Simulation summary

1. Hf2S3Se, sheet: HSE06@PBE theoretical energy band gap 1.65 eV
2. W2Si3C5 (space group R3m): DFT (PBE) mean density of states in a window of roughly ±0.2 eV centred on EF 0.276 states/eV per atom
3. Ti₂S₃Se, isolated sheet, uniaxial strain of -1% parallel to the shortest primitive vector: MACE-MPA-0 (machine-learned potential) E(ε) − E(0) 0.685 meV/atom, 2D uniaxial stress σ (positive in tension) -0.654 N/m
4. Sn₃GeSi₂N₈ (space group Pm), (100) biaxial strain, ε = +0.75%: PBE0@PBE theoretical energy band gap 3.21 eV
5. Rb2PbCdBr6 (space group P4/mmm), at 1.5 GPa: HSE06 hybrid DFT theoretical Eg (direct) 2.523 eV
6. HfO2 (space group P42/nmc): r2SCAN meta-GGA lattice parameter a 3.577 Å, c-axis length 5.202 Å, calculated density 10.50 g/cc, nearest-neighbor distance averaged over all atoms 2.059 Å; vs measured: HfO2 (phase not stated): density 10.2 g/cm³
7. HCrO2 (space group Cmcm): DFT-LDA calculated density 4.345 g/cc, nearest-neighbor distance averaged over all atoms 1.580 Å, lattice parameter a 2.954 Å, lattice parameter b 11.48 Å, c-axis length 3.832 Å, average distance from the Cr site to its 6 nearest neighbors 1.964 Å; vs measured: HCrO2 (bracewellite, Pnma): density 4.286 g/cm³ (calculated from X-ray cell)
8. Ta₂ReMoP₄ (tantalum rhenium molybdenum phosphide) (space group Pmm2): DFT (PBEsol) E_form -0.73 eV per atom
9. BaSrSi₄ (barium strontium silicide) (space group P2/m): DFT (PBEsol) atomic volume 23.8 Å³ per atom
10. KInPI (space group R3m): PET-OMat-S (machine-learned potential) elastic constant C11 10.86 GPa, elastic constant C12 68.03 GPa, elastic constant C13 10.24 GPa, elastic constant C33 44.77 GPa, elastic constant C44 -38.30 GPa
11. rhombohedral bismuth (space group R3̄m): DFT (PBEsol) atomic volume 34.3 Å³ per atom; vs measured: volume 35.38 Å³/atom (diffraction)
12. MoSSe, isolated sheet: r2SCAN meta-GGA (remark: doubtful) E_vac − E_CBM 3.87 eV
13. Li2Pt4BiAsO8 (space group P4mm): HSE06@PBE theoretical Eg (direct) 2.043 eV
14. TaS2, sheet: DFT (PBEsol) mean density of states in a window of roughly ±0.2 eV centred on EF 0.488 states/eV per atom
15. Bi₃SbTe₆ (space group R3m), (0001) biaxial strain, ε = -3%: PBE+D3(BJ) lattice parameter a 4.222 Å, c-axis length 62.38 Å, calculated density 7.832 g/cc, nearest-neighbor distance averaged over all atoms 3.057 Å, smallest first-neighbour distance of bismuth 3.039 Å, distance from Bi to its farthest first-shell neighbor 3.217 Å
16. Sr₂ZrTiO₆ (strontium zirconium titanium oxide) (space group I4/m), -0.5% [001] uniaxial strain: r2SCAN meta-GGA atomic volume 12.9 Å³ per atom
17. Fe2Co3Ag3 (space group P4mm): DFT (PBE) E_form 0.23 eV per atom
18. ZrTiSe₄ (zirconium titanium selenide), isolated sheet, in-plane strain: -0.8%, biaxial: GFN1-xTB (tight binding) theoretical energy band gap 0.00 eV
19. Hf5S6Se2Te2 (space group Cm): PBE+D3(BJ) atomic volume 24.0 Å³ per atom
20. YGaAl₂N₄ (yttrium gallium aluminum nitride) (space group P3m1): PET-OMat-S (machine-learned potential) lowest zone-center optical phonon frequency (negative if imaginary) 66.75 cm^-1
21. LiSbSe₂ (space group I4₁/amd), (100) biaxial strain, ε = +1.5%: DFT (PBEsol) atomic volume 23.0 Å³ per atom
22. PbSi3C4 (space group P3m1): GFN1-xTB (tight binding) electron band mass 0.42 m₀
23. L12-ordered Au₃Cu: r2SCAN meta-GGA VRH Poisson's ratio 0.409, longitudinal wave speed cL in a polycrystal 3.436 km s⁻¹, polycrystalline shear wave velocity 1.348 km s⁻¹, Debye temperature from elastic constants 179.1 K
24. Bi2Se3 (space group Pnma), -3% biaxial strain in the (010) plane: PBE+D3(BJ) atomic volume 26.4 Å³ per atom; vs measured: unstrained Bi2Se3 (Pnma): volume 28.11 Å³/atom (diffraction)
25. V2CN (space group P-3m1), +1% uniaxial strain along [0001]: DFT (PBEsol) mean transverse strain ε_trans -0.276 %
26. intermetallic CoAgCu₆ (space group P4/mmm): DFT (PBEsol) highest spin magnetic moment among all atomic sites 1.337 Bohr magnetons
27. NaAu3Se2 (space group P-3m1): r2SCAN meta-GGA elastic constant C11 27.15 GPa, elastic constant C12 26.65 GPa, elastic constant C13 14.59 GPa, elastic constant C33 21.91 GPa, elastic constant C44 9.07 GPa
28. YPbPS (space group P4/mmm), (001) in-plane biaxial strain of -4.5%, no out-of-plane cell relaxation: DFT (PBE) lowest zone-center optical phonon frequency (negative if imaginary) 63.38 cm^-1
29. Ga₄AsSb₃ (space group P4̄3m): DFT (PBE) atomic volume 28.8 Å³ per atom
30. TiPtSi (titanium platinum silicide) (space group Pnma): PET-MAD-S 1.6 (machine-learned potential) lowest zone-center optical phonon frequency (negative if imaginary) 70.16 cm^-1
31. intermetallic CaNi₅ (space group P6/mmm): DFT (PBE) magnetic moment 0.34 μ_B/atom
32. Pb₂TiSnO₆ (lead titanium tin oxide) (space group P4mm), -1.2% [001] uniaxial strain: DFT-LDA atomic volume 12.7 Å³ per atom